We ran PBEsol on PtFe2 [P-3m1] and found that its net spin moment is 2.0 μ_B/atom. When Ba2TiSnO6 [Amm2] (+2% uniaxial strain along [001]) is calculated with r2SCAN, the cell parameter a is 8.033 angstrom, the b lattice parameter is 5.793 angstrom, the c-axis length is 5.936 angstrom, the volumetric mass density is 6.458 g/cm3, the mean NN distance is 2.131 angstrom and the shortest bond length from Ba to its first coordination sphere is 2.822 angstrom. When ilmenite sodium antimonate [R-3] (+1% biaxial strain in the (0001) plane, other dimensions held) is calculated with r2SCAN, the directionally averaged hole effective mass (harmonic mean) is 4.522 mₑ, the strain energy is 2.460 meV/atom and the average in-plane normal stress (+ tensile, − compressive) is 3.036 GPa. When MgLa2BiO6 [R-3] is calculated with PBEsol, the volume is 14 Å³/atom. We ran PET-OMat-S (machine-learned potential) on Hf3N2O3 [Cmcm] (at 8 GPa) and found that its volume is 14 Å³/atom. When GeSnO3 [Pm-3m] is calculated with PBEsol, the volumetric mass density is 6.145 g/cm3, the mean NN distance is 2.173 angstrom, the cell parameter a is 4.014 angstrom and the mean Ge-site bond distance (CN = 12) is 2.838 angstrom. When BaLaAl2Ge2 [Pmm2] is calculated with PET-MAD-S 1.6 (machine-learned potential) (remark: without LO-TO splitting), the highest phonon wavenumber at q = 0 (without LO–TO splitting) is 361 cm-1. When zinc-blende Si0.5Ge0.5 is calculated with PBEsol0, the calculated minimum direct band gap is 3.472 eV. When SnWO5 [Pmc21] (+1.6% biaxial strain in the (100) plane, other dimensions held) is calculated with PBE, the CBM effective mass is 0.87 mₑ. When hexagonal boron nitride (-0.75% biaxial strain in the (0001) plane) is calculated with non-SCC DFTB+LJ (tight binding) (remark: doubtful), the directionally averaged hole effective mass (harmonic mean) is 0.922 mₑ. We ran SevenNet-0 (machine-learned potential) on BaCaHf2O6 [Pmm2] and found that its E_f is -3.4 eV atom⁻¹. We ran PBEsol on a two-dimensional crystal of InBiPF and found that its mean NN distance is 2.526 angstrom, its separation of the outermost nuclei along the surface normal is 4.434 angstrom, its cell parameter a is 3.808 angstrom and its mean F-site bond distance (CN = 3) is 2.366 angstrom. We ran PBEsol on ZrW2MoN4 [P3m1] (+3% uniaxial strain along [11-20], other dimensions held) and found that its density of electronic states g(E) within roughly 0.2 eV on either side of the Fermi level is 0.388 states/eV per atom, its strain energy is 15.67 meV/atom and its applied uniaxial stress (σ > 0 for tension) is 15.74 GPa. When ZrTiCo2Bi2 [P-4m2] (on the lattice of ZrTiCo2Sb2) is calculated with PBEsol, the calculated minimum direct band gap is 1.040 eV. We ran GW (G0W0@PBE) on LiBr [P63/mmc] (-3% biaxial strain in the (10-10) plane) and found that its calculated minimum direct band gap is 7.149 eV. Experiment gives unstrained LiBr (Fm-3m) a band gap of 7.6 eV. When titanium trisulfide (TiS3) [P21/m] is calculated with optB88-vdW, the volume is 19 Å³/atom. When TiS3 (P21/m) is measured, the volume is 18.12 Å³/atom (293 K, diffraction). When TaNb2N3 [P-6m2] is calculated with LDA (remark: doubtful: it includes the strain energy of another functional's geometry), the E_f is -1.6 eV atom⁻¹. We ran PBEsol on Sn2TiNbO6 [P4/mmm] and found that its E_f is -2.2 eV atom⁻¹. We ran PET-OMat-S (machine-learned potential) on CdMnS2 [R3m] (remark: not the ground state) and found that its volume is 24 Å³/atom. We ran LDA on ordered GeS0.5Se0.5 [Amm2] and found that its calculated band gap is 0.4 eV. Experimentally, GeS0.5Se0.5 (alloy, Pnma) has a band gap of 1.38 eV (polarised absorption and photoreflectance). We ran LDA on V4GaTe8 [F-43m] and found that its density of electronic states g(E) within roughly 0.4 eV on either side of the Fermi level is 0.750 states/eV per atom, its spin polarisation near the Fermi level is 19.69 % and its maximum local spin moment is 1.469 μB. When sodium lutetium sulfide (NaLuS2) [R-3m] is calculated with PBE, the cell parameter a is 3.904 angstrom, the c-axis length is 20.03 angstrom, the volumetric mass density is 4.938 g/cm3, the mean NN distance is 2.755 angstrom, the shortest bond length from S to its first coordination sphere is 2.701 angstrom and the first-shell S bond distance (max.) is 2.916 angstrom. In experiments on it, a = 3.887, c = 19.706 Å (diffraction). We ran MACE-MPA-0 (machine-learned potential) on Sr3ReH7 [P63/mmc] (+3% uniaxial strain along [0001], other dimensions held) and found that its strain energy is 3.406 meV/atom and its applied uniaxial stress (σ > 0 for tension) is 2.225 GPa. When ScCuTe2 [P3m1] is calculated with GW (G0W0@PBEsol), the calculated band gap is 0.9 eV.